DFT results

- Y2N3 (space group P-3m1): PBEsol mean atomic volume 13.9 Å3/atom
- L12 PtCu3, (110) plane strained biaxially by -2%: HSE06 computed energy band gap 0.00 eV [lab value: unstrained PtCu3 (ordered L1_2, Pm-3m): band gap 0 eV (metallic, no gap)]
- Nb2MoO6 (space group P-31m), P-31m order with 33% unlike pairs: PET-OMAD-S (machine-learned potential) largest normal-mode wavenumber at the simulation cell's Brillouin-zone center 749.6 1/cm, energy per atom referenced to the P-31m-ordered phase with 67% unlike pairs -100.7 meV atom⁻¹
- Mn3Cu3Se8 (space group R-3m), spins 120° order: r2SCAN magnetization M 0.00 μ_B/atom
- hexagonal VCu3 (space group #194): LDA (remark: not the ground state) magnetization M 0.26 μ_B/atom
- KNbO3 (space group Pm-3m): HSE06 strong-absorption onset (α = 10 μm⁻¹) 3.726 eV, reflectance at 589 nm 15.09 %, index of refraction n for 589 nm light 2.270, k at 589 nm 0.000, index of refraction n for 193 nm light 2.121 [lab value: KNbO3 (Amm2): refractive index 2.33 (at 633 nm)]
- orthorhombic ordered CdSe0.125Te0.875 (space group #42): r2SCAN computed E_g^dir 1.086 eV
- rhombohedral Mo2Co3 (space group #166), at the lattice parameters of Fe2Co3: r2SCAN magnetization M 1.05 μ_B/atom
- monoclinic C2H8N2 (space group #14): HSE06+D3 mean atomic volume 7.0 Å3/atom [lab value: volume 6.70 Å³/atom (296 K, diffraction)]
- monoclinic Ge2HfZrO6 (space group #6): HSE06 computed E_g^dir 4.699 eV
- tetragonal PICl6 (space group #113), at 2 GPa: HSE06+D3 mean atomic volume 27.8 Å3/atom
- cubic HgGeH6 (space group #225): SevenNet-l3i5 (machine-learned potential) bulk modulus B_0 50 GPa
- tetragonal NiPd2Fe (space group #123), (001) plane strained biaxially by -1%: PBEsol (remark: doubtful) average Fermi velocity 2.825 10⁵ m/s
- orthorhombic TaNiP (space group #62): r2SCAN mean atomic volume 12.8 Å3/atom
- tetragonal Sr2NiO3F (space group #129): HSE06 DOS within ~0.4 eV of E_F 0.137 states/eV per atom, spin polarisation in the vicinity of the Fermi level 43.07 %, max. atomic spin moment m_s 0.887 Bohr magnetons
- Ba4SrO5 (space group I4/m): SCAN+rVV10 enthalpy of formation -2.91 eV atom⁻¹
- MgHg3STe3 (space group Pmm2): PBEsol DOS within ~0.2 eV of E_F 0.023 states/eV per atom, Poisson's ratio (Hill) 0.353, polycrystalline longitudinal elastic wave velocity v_l 2.997 km/s, polycrystalline transverse sound velocity 1.430 km/s, Debye temperature from elastic constants 151.8 K
- tetragonal Ru3RhNiAl5 (space group #99): HSE06 computed energy band gap 0.00 eV
- KLaI4 (space group P4/mmm): BEEF-vdW (remark: without LO-TO splitting) highest phonon wavenumber at q = 0 (without LO–TO splitting) 135 1/cm
- tetragonal MgZrNi2 (space group #131): r2SCAN DOS within ~0.4 eV of E_F 0.695 states/eV per atom
- monoclinic Co2Ru4Ni6Cu3 (space group #12), uniaxial [010] strain of -1.5%: PBEsol DOS within ~0.4 eV of E_F 1.196 states/eV per atom, spin polarisation in the vicinity of the Fermi level -13.14 %, max. atomic spin moment m_s 0.971 Bohr magnetons, energy relative to the unstrained structure 2.454 meV atom⁻¹, uniaxial stress (tension positive) -4.724 GPa
- hexagonal ZrTaAl (space group #194): EAM (force field) (remark: without LO-TO splitting) highest phonon wavenumber at q = 0 (without LO–TO splitting) 270 1/cm
- trigonal NaFeAlH6 (space group #149): GLLB-SC computed energy band gap 2.91 eV
- K2AgCuTe2 (space group P-6m2): PBEsol enthalpy of formation -0.56 eV atom⁻¹
- orthorhombic TaW5Nb (space group #42): PBEsol mean atomic volume 16.1 Å3/atom
- tetragonal SrZn2InGe (space group #107): PBEsol mean atomic volume 21.4 Å3/atom
- cubic krypton (space group #229), at 4 GPa: HSE06+D3 computed E_g^dir 8.994 eV [lab value: Kr (Fm-3m) at ambient pressure: band gap 11.6 eV (exciton series limit in absorption and reflection)]
- tetragonal Y2MnNi4Sb3 (space group #115): optB88-vdW+SOC DOS within ~0.2 eV of E_F 0.627 states/eV per atom, max. atomic spin moment m_s 3.322 Bohr magnetons, largest single-atom μ_orb (magnitude) 0.028 Bohr magnetons
- Ca4AsSe2Cl (space group I4/mmm): PBEsol enthalpy of formation -1.87 eV atom⁻¹
- rhombohedral Sr2AuP (space group #160): WC (remark: without LO-TO splitting) highest phonon wavenumber at q = 0 (without LO–TO splitting) 228 1/cm
- trigonal NaIrS2 (space group #164): HISS (remark: without LO-TO splitting) highest phonon wavenumber at q = 0 (without LO–TO splitting) 358 1/cm
- orthorhombic ordered Zr0.75Ti0.25Se2 (space group #71): PBEsol mean atomic volume 24.9 Å3/atom